Simulation summary

compound	symmetry	case	functional	remark	result	experiment
α-NbPd3	-	temp. 300 K	r2SCAN meta-GGA	-	size of cubic forces relative to harmonic forces in per cent for classical thermal motion 15; percentage of the inverse lifetime of heat-carrying phonons due to four-phonon collisions 16; tunnelling contribution as a percentage of thermal conductivity 1	-
N2WZn	P63mc, hexagonal	mobile holes (h⁺)	HSE06 with spin–orbit coupling	-	Seebeck coefficient S at T = 300 K and doping concentration 1e+18 cm⁻³ 397 uV/K; Seebeck coefficient S at T = 300 K and doping concentration 1e+19 cm⁻³ 205 uV/K; Seebeck coefficient S at T = 300 K and doping concentration 1e+20 cm⁻³ 61 uV/K	-
Lu2Mn2O7	Fd-3m	at 300 K	r2SCAN+U	-	size of cubic forces relative to harmonic forces in per cent for classical thermal motion 13; percentage of the inverse lifetime of heat-carrying phonons due to four-phonon collisions 17; tunnelling contribution as a percentage of thermal conductivity 13	-
NO6Ta3	Cm, monoclinic	-	r2SCAN meta-GGA	-	cohesion energy calculated with SO coupling 7.24 eV atom⁻¹	-
O20VZr9	P1, triclinic	-	r2SCAN+U and HSE06	signs depend on the cell's orientation	e11 coefficient 0.07 C/m2; e12 coefficient -0.36 C/m2; e13 coefficient -0.02 C/m2; e14 coefficient 0.00 C/m2; e15 coefficient 0.26 C/m2; e16 coefficient -0.14 C/m2	-
Cr2H6In3O14Rb	R-3m, rhombohedral	mobile holes (h⁺)	HSE06 with spin–orbit coupling	-	Seebeck coefficient S at T = 300 K and doping concentration 1e+18 cm⁻³ 573 uV/K; Seebeck coefficient S at T = 300 K and doping concentration 1e+19 cm⁻³ 375 uV/K; Seebeck coefficient S at T = 300 K and doping concentration 1e+20 cm⁻³ 182 uV/K; Seebeck coefficient S at T = 300 K and doping concentration 1e+21 cm⁻³ 20 uV/K	-
CaAl12O19	P63mc	-	HSE06 hybrid DFT	-	high-frequency dielectric constant ε_∞ 3.04; real part of the refractive index 1.74; optical birefringence 0.006; reflectivity below the band gap 0.073; clamped-ion polarisability 28.3 Å³ per formula unit	CaAl12O19 (P63/mmc): refractive index 1.7 (single crystal, approximate, 1-2% Nd)
brucite (MDH)	-	-	r2SCAN+rVV10	-	V/N 7.8 Å^3/atom	volume 8.20 Å³/atom (diffraction)
CrO7RbV2	P2/c, monoclinic	temp. 300 K	r2SCAN+U	-	median heat-carrier speed in the most thermally conductive direction 2.1 km s⁻¹; median phonon lifetime (heat-carrying modes, κ_max direction) 4.8 ps	-
CdGaSbTe	R3m, rhombohedral	-	r2SCAN meta-GGA	-	phonon-induced slope of E_g(T) at 300 K without thermal expansion -0.17 meV/K; explicit (electron-phonon) part of the zero-point shift of E_g -20 meV; explicit electron-phonon contribution to the E_g shift at 300 K (zero-point plus thermal) -60 meV	-
Ag2GeS3	Cmc21	-	r2SCAN meta-GGA	-	elastic compliance constant s11 at T = 0 K 29.1 1/TPa; elastic compliance constant s22 at T = 0 K 23.9 1/TPa; elastic compliance constant s33 at T = 0 K 17.4 1/TPa; elastic compliance constant s12 at T = 0 K -13.8 1/TPa; elastic compliance constant s13 at T = 0 K -5.74 1/TPa; elastic compliance constant s23 at T = 0 K -6.55 1/TPa	-
Mg2InVN4	Pmn21	holes	r2SCAN with spin–orbit coupling	-	Seebeck coefficient S at T = 300 K and doping concentration 1e+18 cm⁻³ 663 uV/K; Seebeck coefficient S at T = 300 K and doping concentration 1e+19 cm⁻³ 465 uV/K; Seebeck coefficient S at T = 300 K and doping concentration 1e+20 cm⁻³ 273 uV/K; Seebeck coefficient S at T = 300 K and doping concentration 1e+21 cm⁻³ 102 uV/K	-